DFT results

At the r2SCAN level, V6MnGe (P4/mmm, no. 123) shows a shear modulus of 77 GPa and a Young's modulus of 197 GPa. According to r2SCANh, Pb2ZrTiO6 (PZT 50/50) (P4mm, no. 99) has a static dielectric constant of 112.6. As measured, PbZr0.5Ti0.5O3 (tetragonal perovskite, mainly c-axis oriented, slight rhombohedral content, P4mm) has a static permittivity of 250 (film, along c, 300 K, LCR meter). According to TASK, Au2Se3 (Fdd2) has a calculated excess of the least direct gap over the band gap in TASK of 0.14 eV. According to r2SCAN+rVV10, inverse perovskite Ba3PbO has a magnetic moment of 0.00 μB per atom. According to r2SCAN+rVV10 with the gap of HSE06, with independent particles, ZnAlBS4 (I-4, no. 82) has a highest principal refractive index at 1550 nm of 2.29. According to r2SCAN+DMFT at 600 K with a fixed double counting, paramagnetic, with an assumed rate for phonons, MnFe4 (Fmmm, no. 69) has a resistivity at 600 K by DMFT of 73 μΩ cm and a paramagnet's Seebeck coefficient at 600 K by DMFT of 0.0 μV/K. According to r2SCAN, La2Pt3Si5 (Ibam, no. 72) has a magnetic moment of 0.00 μB per atom. According to r2SCAN, La2Rh4In3 (Cmce, no. 64) has a formation energy of -0.74 eV per atom.